tetragonal ZrHf<sub>3</sub>O<sub>8</sub> (P-4m2) by GGA-PBEsol => CBM effective mass 0.96 mₑ
Ag2In2SeTe3 (C2), +2.4% biaxial strain in the (001) plane, other dimensions held by PET-MAD-S 1.6+D3(BJ) (machine-learned potential) => strain energy per atom 10.48 meV atom⁻¹, ⟨σ<sub>∥</sub>⟩ (tension positive) 2.098 GPa
rhombohedral CdPbSeTe (R3m), at a pressure of 8 GPa by PET-OMat-S (machine-learned potential) => wavenumber of the lowest-lying optical phonon at the Brillouin zone centre (negative if imaginary) 76.63 cm^-1
cubic MgHgPtGd (F-43m), at a pressure of 1.5 GPa by PBEsol+U => electronic DOS in a window of about ±0.2 eV centered on the Fermi energy 0.573 states/eV per atom, spin polarization near the Fermi level 0.32 %, largest local magnetic moment (spin contribution) 6.927 μB
beta-ZrNI, biaxial ε<sub>∥</sub> = -0.5%, (0001) plane by PBE+D3(BJ) => out-of-plane strain normal to (0001) 0.254 %
tetragonal Cd<sub>2</sub>SSe (P4/mmm) by GGA-PBE (remark: doubtful) => electronic DOS in a window of about ±0.2 eV centered on the Fermi energy 0.101 states/eV per atom
rhombohedral SiSn (R-3m) by LDA => electronic DOS in a window of about ±0.2 eV centered on the Fermi energy 0.233 states/eV per atom
NiAl2 (I4/mmm), +2.25% shear strain between [001] and [100] by GGA-PBEsol => electronic DOS in a window of about ±0.2 eV centered on the Fermi energy 0.263 states/eV per atom, average Fermi velocity 7.917 10⁵ m/s, strain energy per atom 2.343 meV atom⁻¹, tangential stress 2.567 GPa
tetragonal TiO<sub>2</sub> (P4<sub>2</sub>/nmc) by HSE => calculated electronic band gap 3.91 eV [measured: TiO2 (phase not stated): band gap 3.03 eV (300 K)]
zabuyelite (Li<sub>2</sub>CO<sub>3</sub>) (C2/c), biaxial ε<sub>∥</sub> = -0.75%, (100) plane by GGA-PBE => CBM effective mass 1.86 mₑ
rhombohedral Sb<sub>2</sub>Te<sub>3</sub> (R-3m), biaxial ε<sub>∥</sub> = -1%, (0001) plane by r2SCAN+D3(BJ) => strain energy per atom 1.620 meV atom⁻¹, ⟨σ<sub>∥</sub>⟩ (tension positive) -0.787 GPa
orthorhombic Rh<sub>3</sub>Co (Cmmm) by GGA-PBEsol => formation enthalpy 0.27 eV per atom
tetragonal SrPb<sub>2</sub>F<sub>6</sub> (I4/mmm) by GGA-PBE => calculated min. direct gap 4.473 eV
CuZn (Pm-3m), on the lattice of AuZn by WC => compression modulus 34 GPa [measured: unstrained CuZn (Pm-3m): bulk modulus 116 GPa]
trigonal TaWS<sub>3</sub>Se (P3m1), keeping the WReS<sub>3</sub>Se lattice by r²SCAN => electronic DOS in a window of about ±0.2 eV centered on the Fermi energy 0.385 states/eV per atom
orthorhombic Al<sub>2</sub>WTi (Pmmm), sheared by +4.5% between the [001] and [010] axes by r²SCAN => ⟨d<sub>NN</sub>⟩ 2.708 Å, minimum first-shell distance around Ti 2.731 Å, d<sub>max</sub> from Ti to its first coordination shell 2.893 Å
monoclinic NbTaY<sub>2</sub>O<sub>8</sub> (P2) by GGA-PBE => directional harmonic mean hole mass ⟨1/m<sub>h</sub>*⟩⁻¹ 1.868 mₑ
monoclinic Sn<sub>3</sub>GeSi<sub>2</sub>N<sub>8</sub> (Pm), biaxial ε<sub>∥</sub> = -0.75%, (001) plane by GGA-PBE => volume 13.8 Å³/atom
tetragonal Nb<sub>2</sub>Zr<sub>2</sub>HfN<sub>5</sub> (I4mm) by MS2 => volume 11.3 Å³/atom
spinel Sn<sub>3</sub>N<sub>4</sub> by LDA => CBM effective mass 0.12 mₑ
hexagonal AgLa<sub>3</sub>GeS<sub>7</sub> (P6<sub>3</sub>) by GGA-PBE (remark: doubtful) => CBM effective mass 1.09 mₑ
rhombohedral Zn<sub>3</sub>CdSSe<sub>3</sub> (R3m), uniaxial strain ε = -2% along [1-100] by PBE0@PBE => calculated electronic band gap 2.76 eV
orthorhombic Fe<sub>4</sub>STe<sub>3</sub> (Pmm2), biaxial ε<sub>∥</sub> = +2%, (100) plane by r²SCAN => magnetization M 1.26 Bohr magnetons per atom
tetragonal Ni<sub>2</sub>La<sub>3</sub>B<sub>2</sub>N<sub>3</sub> (I4/mmm), biaxial ε<sub>∥</sub> = +2.4%, (001) plane by r²SCAN => volume 14.4 Å³/atom [measured: unstrained Ni2La3B2N3 (I4/mmm): volume 14.38 Å³/atom (diffraction)]
orthorhombic Ti<sub>3</sub>SrBa<sub>2</sub>O<sub>9</sub> (Cmmm), uniaxial strain ε = +2.4% along [100] by r²SCAN => d<sub>max</sub> from Ba to its first coordination shell 2.877 Å, ⟨ε<sub>⊥</sub>⟩ -0.513 %
CuPt-ordered GaAlAs2 (R3m) by GGA-PBEsol => wavenumber of the lowest-lying optical phonon at the Brillouin zone centre (negative if imaginary) 63.16 cm^-1
rutile GeO<sub>2</sub>, biaxial ε<sub>∥</sub> = -3%, (001) plane by GGA-PBE => strain energy per atom 19.68 meV atom⁻¹, ⟨σ<sub>∥</sub>⟩ (tension positive) -11.11 GPa
Na2Au (I4/mcm) by rSCAN (remark: doubtful: it includes the strain energy of another functional's geometry) => formation enthalpy -0.29 eV per atom
SnHfZn2O6 (R3) by PBE0@PBE => calculated electronic band gap 5.31 eV
hexagonal Ru<sub>3</sub>NaSi<sub>2</sub> (P6/mmm) by GGA-PBEsol => volume 15.8 Å³/atom
BaPbSn2O6 (P4/mmm) by GGA-PBEsol (remark: doubtful) => directional harmonic mean hole mass ⟨1/m<sub>h</sub>*⟩⁻¹ 1.404 mₑ
alpha-YbH<sub>2</sub>, uniaxial strain ε = -2% along [100] by MACE-MPA-0 (machine-learned potential) => strain energy per atom 1.197 meV atom⁻¹, uniaxial stress (tension positive) -1.648 GPa